First-principles data

| formula | space group | case | theory | remark | result | measured |
|---|---|---|---|---|---|---|
| Zr3Co4Si4 | Immm | -2.4% biaxial strain in the (001) plane | DFT (PBEsol) | - | density of states within about 0.4 eV of the Fermi level 0.659 states/eV per atom; energy relative to the unstrained cell 20.30 meV/atom; mean in-plane stress, positive in tension -10.28 GPa | - |
| Ca5Hg5LiSn | Imm2 | - | HISS | - | density of states within about 0.4 eV of the Fermi level 0.397 states/eV per atom | - |
| CoNi3Sn6Y | Cm | ε_biax = -3% in the (001) plane, all other strains zero | TM | - | density of states within about 0.4 eV of the Fermi level 0.521 states/eV per atom | - |
| RhIn3 | P42/mnm | +2.25% biaxial strain in the (110) plane | r2SCAN meta-GGA | - | density of states within about 0.4 eV of the Fermi level 0.354 states/eV per atom; energy relative to the unstrained cell 10.50 meV/atom; mean in-plane stress, positive in tension 3.144 GPa | - |
| C6RuSi4Zr | Pmm2 | - | DFT-LDA | - | density of states within about 0.4 eV of the Fermi level 0.250 states/eV per atom | - |
| Sc8AsPS4 | Amm2 | - | DFT (PBEsol) | - | density of states within about 0.4 eV of the Fermi level 0.586 states/eV per atom | - |
| AlB2-type CrB2 | P6/mmm | -1% uniaxial strain along [0001] | DFT (PBEsol) | - | density of states within about 0.4 eV of the Fermi level 0.668 states/eV per atom; largest spin moment on one atom 1.095 μB; energy relative to the unstrained cell 0.887 meV/atom; uniaxial stress, positive in tension -3.523 GPa | CrB2 (P6/mmm): ordered moment = 0.5 μB (for Cr, in a cycloidal order, by neutron scattering, on a very thin sample) |
| FePt2B | Pnma | - | r2SCAN meta-GGA | - | density of states within about 0.4 eV of the Fermi level 0.499 states/eV per atom; spin polarisation near the Fermi level -39.51 %; largest spin moment on one atom 2.983 μB | - |
| Au7In2Ga2 | C2/m | at 15 GPa | r2SCAN meta-GGA | - | density of states within about 0.4 eV of the Fermi level 0.266 states/eV per atom | - |
| ordered In0.875Al0.125P | Pmm2 | - | DFT-LDA | doubtful: the cells may differ in a second way, such as a distortion that only some of them made, so their differences needn't come from the stated change | density of states within about 0.4 eV of the Fermi level 0.337 states/eV per atom | - |
| Fe3Ir13 | Amm2 | - | DFT (PBEsol) | - | density of states within about 0.4 eV of the Fermi level 1.056 states/eV per atom; spin polarisation near the Fermi level 0.87 %; shear modulus (Hill average) 207.5 GPa; Young's modulus (Hill average) 511.5 GPa; largest spin moment on one atom 2.218 μB; Poisson's ratio (Hill average) 0.233 | - |
| Co3CuSe4S4 | C2/m | - | DFT-LDA | - | density of states within about 0.4 eV of the Fermi level 0.653 states/eV per atom | - |
| Zr3TaNb8 | R3m | - | r2SCAN+D3(BJ) | - | density of states within about 0.4 eV of the Fermi level 1.417 states/eV per atom | - |
| W3ZrS7Te | P3m1 | at 4 GPa | rev-vdW-DF2 | doubtful: the average over energy may be far from the value at the Fermi level itself, and can even change the other way | density of states within about 0.4 eV of the Fermi level 0.163 states/eV per atom | - |
| CaIrS6Sr2 | P2_1/c | - | r2SCAN+rVV10 | - | density of states within about 0.4 eV of the Fermi level 0.614 states/eV per atom | - |
| Ge4Zr3 | Cmcm | - | DFT (PBEsol) | - | density of states within about 0.4 eV of the Fermi level 0.415 states/eV per atom | - |
| HfPd | Pmma | in the TiPd lattice | SCAN | - | density of states within about 0.4 eV of the Fermi level 0.641 states/eV per atom | - |
| Ag8Al3CoTi4 | P4/mmm | 8 GPa | DFT (PBEsol) | doubtful | density of states within about 0.4 eV of the Fermi level 0.853 states/eV per atom; spin polarisation near the Fermi level -16.47 %; largest spin moment on one atom 1.620 μB | - |
| AgAs6C8Cu | Cm | - | DFT-LDA | - | density of states within about 0.4 eV of the Fermi level 0.242 states/eV per atom | - |
| CrRh9V2 | P4/mmm | in the V2CrCo9 lattice | DFT (PBEsol) | - | density of states within about 0.4 eV of the Fermi level 0.650 states/eV per atom; spin polarisation near the Fermi level 10.44 %; shear modulus (Hill average) 362.5 GPa; Young's modulus (Hill average) 945.6 GPa; elastic constant C11 1125 GPa; elastic constant C12 645.7 GPa | - |
| NiPt2Ti | I4/mmm | - | DFT (PBEsol) | - | density of states within about 0.4 eV of the Fermi level 0.806 states/eV per atom | - |
| Cu8InSn2 | C2/m | - | rev-vdW-DF2 | - | density of states within about 0.4 eV of the Fermi level 0.295 states/eV per atom | - |
| AsBiGa2Sn4 | Aem2 | ε_biax = +3.6% in the (001) plane | OFR2 | - | density of states within about 0.4 eV of the Fermi level 0.176 states/eV per atom | - |
| Au9Cu2Fe | P4/mmm | - | DFT (PBEsol) | - | density of states within about 0.4 eV of the Fermi level 0.563 states/eV per atom; spin polarisation near the Fermi level -54.49 %; largest spin moment on one atom 3.059 μB | - |